DFT results

zinc-blende GeSi
functional: strained cells' stresses (r²SCAN+rVV10)
longitudinal modulus used as AMSET input: 171 GPa

tetragonal intermetallic Cu2Ag7 (I4/mmm, tetragonal)
functional: r²SCAN with the coupling to phonons
r2SCAN electronic specific heat coefficient γ, including any spin-orbit correction: 6.60 mJ/(mol K²)

ferrotapiolite (iron(II) tantalate)
functional: r2SCAN meta-GGA
formation enthalpy: -2.7 eV per atom

double perovskite Ba2MnReO6
functional: r2SCAN meta-GGA
formation enthalpy: -2.5 eV per atom

tetragonal intermetallic MnCo2Ga3 (P4/mmm, tetragonal)
functional: r2SCAN meta-GGA
intermediate-to-maximum principal plasma frequency ratio: 1
solar-weighted absorptance of a planar surface: 46 %
T_vis (daylight, 200 nm thick film): 0.00 %
LSPR quality factor −ε′/ε″ (λ = 555 nm): 0.00
reflectivity at 555 nm: 47 %
absolute reflectance anisotropy between polarizations at 555 nm: 0 points

mullite-type Bi2Ga4O9
functional: r²SCANh
magnetic moment: 0.0 Bohr magnetons per atom

tetragonal intermetallic Li4Ag4Sn (I4/mmm, tetragonal)
functional: r²SCAN+rVV10
magnetic moment: 0.0 Bohr magnetons per atom

RbCO2N5 (Cc)
functional: r2SCAN meta-GGA
electronic dielectric constant: 2.51

monoclinic SrZrSi2O7 (P2_1/c, monoclinic)
functional: r2SCAN meta-GGA
formation enthalpy: -3.3 eV per atom

chalcopyrite zinc tin phosphide, temperature: 300
functional: Boltzmann equation in the hybrid HSE06
orientation-averaged phonon thermal conductivity at 300 K calculated with the HSE06 hybrid functional: 37.67 W/(m·K)
HSE06 Boltzmann-transport lattice thermal conductivity κl along the poorest-conducting direction at 300 K: 37.06 W/(m·K)
ratio of κL along the most conductive direction to that along the least conductive at 300 K (Boltzmann transport, HSE06): 1.05
mean relative phonon linewidth at 300 K (BTE, HSE06): 0.36 %
relative coherence contribution to the lattice thermal conductivity at 300 K (BTE, HSE06): 0.54 %
measured: thermal conductivity 4.2 W/(m K) (polycrystal, 300 K, flash thermal diffusivity)

monoclinic AgIn2AsTe2 (Cc, monoclinic)
functional: r²SCAN+rVV10
magnetic moment: 0.0 Bohr magnetons per atom

triclinic Bi3SbO7 (P-1, triclinic)
functional: r2SCAN meta-GGA
ion-clamped dielectric constant (r²SCAN): 5.29